Simulation summary

Within r²SCAN+rVV10, tetragonal yttrium oxychloride is found to have a formation energy per atom of -3.51 eV/atom. Experiment gives YOCl (P4/nmm) a formation enthalpy of -1020 kJ/mol, or -3.53 eV/atom (powder, 298 K, oxide melt drop solution calorimetry). Within DFT-r2SCAN, PtNiCsGe2 [C2, No. 5] is found to have a formation energy per atom of -0.31 eV/atom. Within r²SCAN+rVV10, MoZn4In8Sn3Sb15Te [Cm] is found to have a formation energy per atom of -0.08 eV/atom. VSrN2 [P4/nmm, No. 129] was studied in r²SCAN+rVV10, where its formation energy per atom equals -1.32 eV/atom. Within DFT-HSE06, Zr3Ca2O8 [P-1, No. 2] is found to have a formation energy per atom of -3.43 eV/atom. Cu2SO4 (copper(I) sulfate) [Fddd, No. 70] was studied in DFT-r2SCAN, where its formation energy per atom equals -0.97 eV/atom. When Cu2SO4 (Fddd) is measured, the formation enthalpy is -179.6 kcal/mol (298 K). Within DFT-r2SCAN, UN2 (uranium dinitride) [P42/mnm, No. 136] is found to have a formation energy per atom of -1.39 eV/atom. Within r²SCAN+rVV10, Ag4Ba2Se5 [C2/m, No. 12] is found to have a formation energy per atom of -0.97 eV/atom.